1. SnReTe4 (space group P-6m2), at 3 GPa: PBE (remark: doubtful) density of states at the Fermi level 0.708 states/eV per atom
2. CsK4 (space group C2/m): PBE (remark: doubtful) density of states at the Fermi level 0.770 states/eV per atom
3. antiperovskite Co4N, constrained to the Mn4N lattice: LDA density of states at the Fermi level 1.563 states/eV per atom, spin polarisation near the Fermi level -80.38 %, largest spin moment on one atom 1.851 μB; vs experimental value: Co4N (Pm-3m): ordered moment 1.75 μB (film, for Co, 17 K, polarised neutron reflectivity at 0.5 T)
4. Ag2BaAs2 (space group I4/mmm): PBEsol+SOC density of states at the Fermi level 0.440 states/eV per atom
5. Ni2NbHf (space group P4/mmm): r²SCAN density of states at the Fermi level 1.008 states/eV per atom
6. VNbO4 (space group Cmmm): PBE density of states at the Fermi level 0.513 states/eV per atom, spin polarisation near the Fermi level 82.11 %, largest spin moment on one atom 1.599 μB
7. ordered AuBr0.5I0.5 (space group Amm2), constrained to the Au2ClI lattice: PBE+D3(BJ) density of states at the Fermi level 0.063 states/eV per atom
8. Al2PdRu (space group P4/mmm): PBE density of states at the Fermi level 0.199 states/eV per atom, mean Fermi velocity 7.814 10⁵ m/s
9. MoWO5 (space group I4mm): PBE density of states at the Fermi level 0.410 states/eV per atom
10. ordered Hf0.6Zr0.4N (space group C2/m): PBE density of states at the Fermi level 0.314 states/eV per atom
11. Pd2CeSi2 (space group I4/mmm), under biaxial strain of -2.4% in the (001) plane: LDA (VWN) density of states at the Fermi level 1.245 states/eV per atom
12. Cd3S2Se (space group P-3m1), under biaxial strain of +1% in the (10-10) plane: PBEsol density of states at the Fermi level 0.114 states/eV per atom, energy relative to the unstrained cell 1.607 meV/atom, mean in-plane stress, positive in tension 1.234 GPa
13. ReMoSe4 (space group P-6m2): LDA density of states at the Fermi level 0.555 states/eV per atom, largest spin moment on one atom 0.000 μB
14. fcc Ru: WC density of states at the Fermi level 1.107 states/eV per atom, mean Fermi velocity 6.633 10⁵ m/s
15. Ti2CGe MAX phase (space group P63/mmc), uniaxial strain ∥ [0001]: -2.25%: LAK (remark: doubtful) density of states at the Fermi level 0.354 states/eV per atom
16. A15 V3Ga (space group Pm-3n), at 16 GPa: rSCAN density of states at the Fermi level 1.813 states/eV per atom